HfTa3O8 (R-3), at 3 GPa by DFT (PBE) -> computed E_gap 0.0 eV
SbI3 (P6_3), -3.6% uniaxial strain along [11-20], other dimensions held by HSE06@PBE -> computed E_gap 2.0 eV; vs measured: unstrained SbI3 (R-3): band gap = 2.3 eV
TiSnSe4 (P-3m1), +1.5% biaxial strain in the (0001) plane, other dimensions held by PBE+D3(BJ) -> computed E_gap 0.0 eV
Fe (I4/mmm), +1.6% biaxial strain in the (001) plane by DFT (PBE) -> computed E_gap 0.0 eV; vs measured: unstrained Fe (Im-3m): band gap = 0 eV (a metal, no gap)
Ta3TiSi8 (C222), -2.4% uniaxial strain along [010] by DFT (PBEsol) -> computed E_gap 0.0 eV
Si2CGe (I-42d), -1.5% biaxial strain in the (100) plane by PBE0@PBE (remark: doubtful: the step to a band edge, which was taken from another method's bands, may not hold here) -> computed E_gap 1.5 eV
CsAgMoS4 (F-43m) by HSEsol -> computed E_gap 2.6 eV
ordered Sn0.1Si0.4Ge0.5 (I-4), -0.5% uniaxial strain along [001] by HSE06@PBE -> computed E_gap 1.0 eV
ordered Cd0.5Hg0.5Se (P3m1) by r2SCAN meta-GGA (remark: doubtful: so small a gap may close between the k-points) -> computed E_gap 0.1 eV
NbWCN (P3m1), +0.75% biaxial strain in the (0001) plane by r2SCAN meta-GGA -> computed E_gap 0.0 eV
anti-K2NiF4-type Ca4As2O by DFT (PBE) -> computed E_gap 1.2 eV
rutile SnO2 (P4_2/mnm), -1% biaxial strain in the (001) plane by PBEsol+D3(BJ) -> computed E_gap 0.7 eV; vs measured: unstrained SnO2 (rutile, P42/mnm): band gap = 3.7 eV
WNbS2Se2, sheet by GFN1-xTB (tight binding) -> computed E_gap 0.0 eV
Cd2LiGe (F-43m), at 3 GPa by r2SCAN meta-GGA -> computed E_gap 0.0 eV
TiSiC2 (P3m1) by optB88-vdW -> computed E_gap 1.2 eV
ordered AgCoAl0.5Ga0.5O3 (Pmm2), no spin by rev-vdW-DF2 -> computed E_gap 0.0 eV
2H-WSSe by HSE06@PBE -> computed E_gap 1.2 eV; vs measured: WSSe (P3m1): optical gap = 1.84 eV (film, 1 layer, photoluminescence band centre)
PdPtGeSi (Pm), on the lattice of PdNiGeSi by DFT (PBE) -> computed E_gap 0.0 eV
InGa5P5As (P3m1) by r2SCAN meta-GGA -> computed E_gap 1.2 eV
ordered Ga0.5Al0.5As0.5Sb0.5 (P3m1), -1% biaxial strain in the (0001) plane by PBE+D4 -> computed E_gap 0.4 eV
CoNiSi2 (P2_1), on the lattice of RuNiSi2 by r2SCAN meta-GGA -> computed E_gap 0.0 eV
Si2SeCTe5 (P3m1) by r2SCAN meta-GGA -> computed E_gap 0.0 eV
CaMgNH (I4_1md), -1.5% biaxial strain in the (100) plane by DFT-LDA -> computed E_gap 1.4 eV
Janus SnSSe by GW (G₀W₀@PBE) -> computed E_gap 1.3 eV; vs measured: SnSSe (alloy, P-3m1): band gap = 1.59 eV (nanostructure, diffuse reflectance)